Relaxed structures from a DFT study of Ge on S's site in CdS (F-43m)

They can include metastable forms and reference structures, such as a clean host or a free molecule. Learned potentials proposed many of the starting structures, and made any amorphous part.

A periodic cell (Cd27GeS26, charge +2), relaxed in r2SCAN with forces of up to 0.10 eV/Å left:
54
Lattice="-8.8163 0 8.8163 0 8.8163 8.8163 -8.8163 8.8163 0" pbc="T T T"
Cd -5.891 5.917 0.083
Cd -8.742 5.921 2.932
Cd -3.043 5.934 3.018
Cd -11.685 8.857 3.002
S -4.388 4.335 4.442
S -7.285 7.42 4.366
S -10.152 10.315 4.391
Cd -5.817 5.933 5.788
Cd -3.042 8.738 5.787
Cd -8.82 14.566 5.836
Cd -11.718 5.936 5.924
Cd -8.766 8.82 5.914
Cd -11.72 11.688 5.932
Cd -14.642 8.858 5.96
Cd -5.813 11.773 5.973
S -4.409 7.291 7.374
S -10.249 7.375 7.397
S -7.298 10.273 7.384
S -10.269 13.172 7.379
S -13.261 10.317 7.5
S -7.355 4.212 7.562
Cd -0.39 8.393 8.438
Cd -5.865 8.803 8.847
Cd -11.813 14.57 8.822
Ge -8.682 2.745 8.938
Cd -8.768 6.026 8.872
Cd -11.732 8.82 8.877
Cd -8.79 11.723 8.851
Cd -3.119 11.802 8.893
Cd -14.611 11.309 9.448
S -10.062 4.195 10.287
S -4.392 10.234 10.341
S -10.258 10.273 10.342
S -7.33 13.205 10.313
S -10.343 16.104 10.304
S -7.271 7.334 10.372
S -13.277 7.418 10.36
S -13.217 13.185 10.387
Cd -14.827 9.108 11.636
Cd -8.799 8.801 11.779
Cd -5.884 11.728 11.76
Cd -11.669 11.777 11.824
Cd -17.04 11.33 11.853
Cd -14.601 14.731 11.858
S -10.268 7.288 13.238
S -13.215 10.316 13.24
S -16.068 13.185 13.247
S -10.247 13.316 13.245
S -7.304 10.235 13.251
S -13.164 16.23 13.297
Cd -8.751 11.81 14.517
S -10.344 10.36 16.111
S -16.155 16.103 16.12
S -13.207 13.312 16.215

A periodic cell (Cd27GeS26, charge +3, atomic moments summing to 0.4 μB), relaxed in r2SCAN:
54
Lattice="-8.8163 0 8.8163 0 8.8163 8.8163 -8.8163 8.8163 0" pbc="T T T"
Cd -5.877 5.828 0.066
Cd -8.765 5.834 2.947
Cd -5.858 2.929 2.965
Cd -2.921 5.866 3.046
Cd -0.17 3.106 3.276
Cd -5.553 8.509 3.271
S -10.282 10.211 4.445
S -4.366 4.35 4.456
S -7.342 7.29 4.472
Cd -11.762 5.889 5.88
Cd -5.784 5.872 5.893
Cd -2.911 8.735 5.909
Cd -8.774 8.822 5.937
Cd -11.714 11.707 5.938
Cd -5.878 11.707 5.949
Cd -8.766 14.641 5.941
S -10.319 7.366 7.328
S -7.411 4.35 7.402
S -4.362 7.304 7.41
S -13.206 10.213 7.371
S -7.327 10.254 7.396
S -10.264 13.191 7.388
Cd -0.205 8.467 8.626
Cd -5.557 3.118 8.658
Cd -8.817 6.095 8.814
Cd -5.866 8.794 8.836
Cd -3.161 11.758 8.83
Cd -11.711 8.819 8.875
Cd -8.796 11.734 8.853
Cd -11.714 14.648 8.877
Ge -8.645 2.797 8.995
S -10.225 4.334 10.22
S -13.163 7.279 10.307
S -7.313 7.335 10.33
S -4.418 10.241 10.327
S -10.254 10.255 10.32
S -7.325 13.181 10.322
S -13.2 13.211 10.375
S -10.281 16.131 10.373
Cd -8.804 8.798 11.775
Cd -11.702 11.712 11.766
Cd -14.676 14.722 11.791
Cd -11.785 17.623 11.783
S -7.313 10.242 13.224
S -10.313 13.252 13.213
S -13.217 16.155 13.248
S -10.222 7.3 13.281
S -13.154 10.282 13.306
S -16.087 13.205 13.265
Cd -8.804 11.767 14.479
Cd -14.682 17.623 14.682
S -13.243 13.251 16.147
S -10.21 10.372 16.243
S -16.088 16.129 16.187

A periodic cell (Cd27GeS26, charge +3, atomic moments summing to 0.5 μB), relaxed in r2SCAN:
54
Lattice="-8.8163 0 8.8163 0 8.8163 8.8163 -8.8163 8.8163 0" pbc="T T T"
Cd -5.866 5.812 0.064
Cd -8.768 5.833 2.933
Cd -5.853 2.927 2.962
Cd -2.918 5.874 3.029
Cd -11.775 8.812 2.968
Cd -5.551 8.498 3.274
Cd -0.231 3.193 3.351
S -4.359 4.351 4.451
S -7.343 7.276 4.475
S -10.285 10.222 4.459
Cd -11.761 5.887 5.88
Cd -5.767 5.87 5.893
Cd -2.908 8.739 5.903
Cd -14.67 8.812 5.862
Cd -8.764 8.821 5.934
Cd -8.754 14.656 5.946
Cd -11.729 11.716 5.962
Cd -5.866 11.705 5.959
S -10.318 7.37 7.321
S -7.441 4.348 7.393
S -4.361 7.309 7.412
S -13.217 10.221 7.379
S -7.323 10.253 7.398
S -10.255 13.199 7.385
Cd -0.224 8.435 8.59
Cd -8.819 6.107 8.815
Cd -5.859 8.802 8.844
Cd -8.797 11.73 8.85
Cd -14.478 11.809 8.767
Cd -3.12 11.759 8.843
Ge -8.585 2.809 8.949
Cd -11.713 8.822 8.862
Cd -11.731 14.628 8.872
S -10.209 4.347 10.239
S -13.166 7.284 10.297
S -7.311 7.342 10.331
S -4.404 10.248 10.326
S -10.258 10.255 10.317
S -7.322 13.175 10.319
S -13.227 13.199 10.355
S -10.291 16.127 10.361
Cd -11.722 11.715 11.747
Cd -8.808 8.802 11.773
Cd -14.669 14.727 11.784
S -7.31 10.242 13.22
S -10.329 13.256 13.191
S -13.209 16.157 13.245
S -10.22 7.298 13.281
S -13.157 10.281 13.301
S -16.068 13.216 13.282
Cd -8.814 11.775 14.445
S -10.193 10.368 16.233
S -13.221 13.239 16.156
S -16.066 16.128 16.19
